Calculated properties

- Li6MnO4 in No. 137: PBE+U volume 10 Å³/atom
- MgHg7S6Se2 in No. 156: PET-MAD-S 1.6 (machine-learned potential) volume 27 Å³/atom
- HfNbTi2O8 in Cmm2, -2% uniaxial strain along [100]: DFT-PBEsol volume 11 Å³/atom
- YBi2Pb in P4/mmm: DFT-PBEsol volume 29 Å³/atom
- CoCu3 in No. 47: DFT-PBE volume 12 Å³/atom
- ordered Ga0.5Al0.5P in No. 156, pressurized to 0.5 GPa: GFN1-xTB (tight binding) volume 22 Å³/atom
- hcp Hf in No. 194: SCAN volume 22 Å³/atom; vs measured: volume = 22.35 Å³/atom (diffraction)
- Li2SiO3 in No. 36, ε_biax = -0.8% in the (100) plane: PET-OMat-S (machine-learned potential) volume 10 Å³/atom; vs measured: unstrained Li2SiO3 (Cmc21): volume = 9.83 Å³/atom (298 K, diffraction)
- Ba2Sb in No. 62: PET-OMAD-S (machine-learned potential) volume 40 Å³/atom
- AgInCuSn in No. 6, ε_biax = -1.2% in the (001) plane: DFT (LDA) volume 19 Å³/atom
- ordered Ge0.5Si0.5O2 in No. 65, -0.8% [100] uniaxial strain: rigid-ion Morse (force field) volume 9 Å³/atom
- Cu4CoNiSn2 in No. 38, -2.4% [001] uniaxial strain: SevenNet-l3i5 (machine-learned potential) volume 14 Å³/atom
- Ag2NiSn in No. 59: DFT-PBE volume 17 Å³/atom
- SrZrPt4 in F-43m: DFT-PBEsol volume 18 Å³/atom
- MnFe5 in No. 164, ε_biax = -0.75% in the (0001) plane: MACE-MPA-0 (machine-learned potential) volume 11 Å³/atom
- ZnTe in P63mc, +0.5% uniaxial strain along [0001]: DFT-PBEsol volume 28 Å³/atom; vs measured: unstrained ZnTe (F-43m): volume = 28.08 Å³/atom (diffraction)
- Cd4CuGaO6 in No. 10, pressurized to 3 GPa: DFT-PBEsol volume 12 Å³/atom
- Si2C in No. 156, pressurized to 6 GPa: MACE-MPA-0 (machine-learned potential) volume 12 Å³/atom
- Sc2NiFeO6 in R3: DFT-PBE volume 11 Å³/atom
- MgCu2 in Fd-3m, at 10 GPa: SevenNet-0 (machine-learned potential) volume 13 Å³/atom; vs measured: MgCu2 (Fd-3m) at ambient pressure: volume = 14.42 Å³/atom (diffraction)
- Sn5Ge7 in No. 143: DFT (LDA) volume 26 Å³/atom
- IrPdNi6Si8 in No. 6: GFN1-xTB (tight binding) (remark: doubtful: it relaxed to a cell whose proportions differ from the given one's by over 8%) volume 14 Å³/atom
- cubic PbTiO3 in Pm-3m, started as Pmmm: DFT-PBE volume 13 Å³/atom; vs measured: PbTiO3 (P4mm): volume = 12.68 Å³/atom (298 K, diffraction)
- Mg2GaAl3O8 in No. 12, ε_biax = -2.4% in the (100) plane: MACE-MPA-0 (machine-learned potential) volume 10 Å³/atom